DFT results

crystal & symmetry & case & functional & remark & result & observed \\
\hline
β-MoGe2 & I4/mmm & -0.5% biaxial strain in the (001) plane & GGA-PBE & - & density of states within about 0.2 eV of the Fermi energy 0.260 states/eV per atom; average v$_{F}$ 3.923 10⁵ m/s; E(ε) − E(0) 0.984 meV atom⁻¹; mean in-plane stress σ$_{∥}$ (positive = tensile) -1.893 GPa & - \\
NbSi$_{6}$VW & P2 & ε_[001] = -2.4%, uniaxial & LDA & - & density of states within about 0.2 eV of the Fermi energy 0.400 states/eV per atom & - \\
CoGe$_{6}$Ni$_{2}$ & I4/mmm & - & GGA-PBE & - & density of states within about 0.2 eV of the Fermi energy 0.336 states/eV per atom & - \\
NiPt & P$\bar{6}$m2 & - & r²SCAN & - & density of states within about 0.2 eV of the Fermi energy 1.194 states/eV per atom; average v$_{F}$ 3.062 10⁵ m/s; spin polarization ratio near the Fermi energy -70.28 %; largest on-site spin moment 0.889 μ_B & Ni0.5Pt0.5 (alloy, Fm-3m): ordered moment = 0.28 μB (for Ni, magnetic diffuse neutron scattering) \\
HfN$_{2}$Nb & P4/mmm & cell parameters taken from HfVN$_{2}$ & LAK & - & density of states within about 0.2 eV of the Fermi energy 0.402 states/eV per atom; average v$_{F}$ 8.721 10⁵ m/s & - \\
Fe$_{3}$MnNi$_{2}$Pt$_{2}$ & Pmmm & - & GGA-PBE & - & density of states within about 0.2 eV of the Fermi energy 1.004 states/eV per atom; spin polarization ratio near the Fermi energy -39.67 %; largest on-site spin moment 3.128 μ_B & - \\
GeNi$_{2}$Pt$_{2}$Si$_{3}$ & Pm & - & GGA-PBE & - & density of states within about 0.2 eV of the Fermi energy 0.316 states/eV per atom & - \\
Bi & P4/nmm & - & LDA & - & density of states within about 0.2 eV of the Fermi energy 0.602 states/eV per atom; average v$_{F}$ 12.98 10⁵ m/s & - \\
Ga$_{2}$IrLi & Fm$\bar{3}$m & - & PBE+SOC & - & density of states within about 0.2 eV of the Fermi energy 0.420 states/eV per atom; average v$_{F}$ 7.240 10⁵ m/s & - \\
MgCdZn2O4 & P4mm & on the lattice of MgCdSn2O4 & r2SCAN+rVV10 & - & density of states within about 0.2 eV of the Fermi energy 0.079 states/eV per atom & - \\
rhombohedral Sb & R-3m & - & LDA (VWN) & doubtful: the k-mesh, or the interpolation on it, may be too coarse & density of states within about 0.2 eV of the Fermi energy 0.068 states/eV per atom & - \\
CdO$_{2}$Sn & P4/nmm & at 4.5 GPa & GGA-PBEsol & - & density of states within about 0.2 eV of the Fermi energy 0.191 states/eV per atom & - \\
β-AlNi & - & - & LDA & - & density of states within about 0.2 eV of the Fermi energy 0.395 states/eV per atom; average v$_{F}$ 7.601 10⁵ m/s; G$_{VRH}$ 84.50 GPa; isotropic Young's modulus in the Voigt–Reuss–Hill (VRH) scheme 219.4 GPa; elastic stiffness constant C$_{11}$ 236.9 GPa; elastic stiffness constant C$_{12}$ 153.3 GPa & shear modulus = 76 GPa, Young's modulus = 188 GPa, C11 = 199 GPa, C12 = 143.2 GPa (single crystal) \\
AgAs$_{3}$ & Pm$\bar{3}$m & - & r²SCAN & - & density of states within about 0.2 eV of the Fermi energy 0.573 states/eV per atom & - \\
Ba$_{6}$LiN$_{2}$Na & P$\bar{6}$m2 & (0001) biaxial strain, ε = +1% & PW91 & - & density of states within about 0.2 eV of the Fermi energy 0.751 states/eV per atom & - \\
ordered NiSi$_{0.25}$Ge$_{0.75}$ & Cm & ε_[100] = -2.4%, uniaxial & optB88-vdW & - & density of states within about 0.2 eV of the Fermi energy 0.377 states/eV per atom & - \\